Ta2NbSb (space group Ama2)
functional: MACE-MPA-0 (machine-learned potential)
volume: 18.6 Å³ per atom

Mg3Si2GeP6 (space group P31m)
functional: TPSS
remark: doubtful: the average over energy may be far from the value at the Fermi level itself, and can even change the other way
density of states within about 0.4 eV of the Fermi level: 0.194 states/eV per atom

Ca4SiGe (space group P4/mmm), point defect Bi_{Ge}, 1/4 substitution
functional: PBE
computed widest gap near the Fermi level: 0.703 eV
computed gap between filled and empty levels: 0.000 eV

Ge2Si (space group P3m1)
functional: PBEsol
lattice constant a: 3.959 Å
lattice constant c: 9.691 Å
density: 4.376 g/cm³
mean distance to the nearest neighbour: 2.413 Å
shortest distance between two atoms other than H: 2.402 Å

ZnO (space group F-43m)
functional: r2SCAN
volume: 11.9 Å³ per atom
experiment: ZnO (P63mc): volume = 11.90 Å³/atom (293 K, diffraction)

RuRh3Ni2 (space group C2/m)
functional: PBEsol
volume: 12.6 Å³ per atom

HfZrSi2 (space group P21/m), (010) face, t_film = 7.6 Å
functional: PBE
density of states within about 0.2 eV of the Fermi level: 0.454 states/eV per atom

PbSe (space group Cmcm), 2D sheet, number of layers: 2
functional: HSEsol
computed smallest direct gap: 1.569 eV
experiment: bulk PbSe (rocksalt, Fm-3m): smallest direct gap = 0.29 eV (300 K, direct)

BAlN2 (space group Pmn21), (100) face, t_film = 9.9 Å
functional: PBEsol
mean distance to the nearest neighbour: 1.612 Å
distance between the film's outermost nuclei: 8.847 Å
shortest distance between two atoms: 1.429 Å

L10 NiCu (space group P4/mmm)
functional: PBE
remark: doubtful
density of states within about 0.2 eV of the Fermi level: 1.215 states/eV per atom

MgMn6SnGe5 (space group P-6m2)
functional: LDA
remark: doubtful: it includes the strain energy of another functional's geometry
energy of mixing from MgMn6Sn6 and MgMn6Ge6 in the P6/mmm structure: 16.94 meV/atom

InGaSe2 (space group R3m), 2D sheet, number of layers: 4
functional: LDA
computed smallest direct gap: 0.524 eV

Zn4ZrP2As2 (space group P4/mmm), point defect Ge_{As} (8-fold site), Ge doping level: 12.5%
functional: LDA
density of states within about 0.4 eV of the Fermi level: 0.189 states/eV per atom

zincblende CdSe (space group F-43m)
functional: LDA
lattice constant a: 5.998 Å
experiment: a = 6.07 Å (cubic)

Zr2CN (space group P4/mmm), (110) surface, 11.5 Å film
functional: PBE
density of states at the Fermi level: 0.233 states/eV per atom

IrNiSi2, (010)-oriented film, thickness ≈ 12 Å, indices referred to the ordered cell, Co substituted for the outermost Ir
functional: PBE
density of states within about 0.2 eV of the Fermi level: 0.468 states/eV per atom

Hf2ZrC2N (space group P3m1), point defect C_{i}^×, +2.4% biaxial (0001) strain, 24-atom supercell, elemental reference states
functional: PET-MAD-S 1.6 (machine-learned potential)
defect formation energy: 3.48 eV

K2WBr5Cl (space group I4mm)
functional: SevenNet-l3i5 (machine-learned potential)
energy of formation: -1.19 eV per atom

LuScAlN3 (space group Imm2), (010) face, t_film = 4.5 Å
functional: PBE
electron affinity: 2.28 eV

C (space group R-3m), 2D sheet, number of layers: 2
functional: SCAN
remark: doubtful
work function: 4.30 eV
experiment: C (graphene, P63/mmc): work function = 4.34 eV (monolayer, film)

ReO3-type WO3, point defect V_{W}^×, calculated in a cell of 32 atoms
functional: PBEsol
net spin moment of the cell: 6.001 μB
largest spin moment on one atom: 0.700 μB

half-Heusler TiPtGe, (110) face, t_film = 10.4 Å
functional: PET-OMAD-S (machine-learned potential)
surface energy: 2.01 J/m²

Mg3ZnTe4 (space group P-43m)
functional: PBEsol
remark: doubtful: it includes the strain energy of another functional's geometry
energy of mixing from MgTe and ZnTe in the F-43m structure: 13.87 meV/atom

LiCaP (space group P-62m), (10-10) face, t_film = 12.0 Å
functional: HSE06@PBE
computed smallest direct gap: 1.571 eV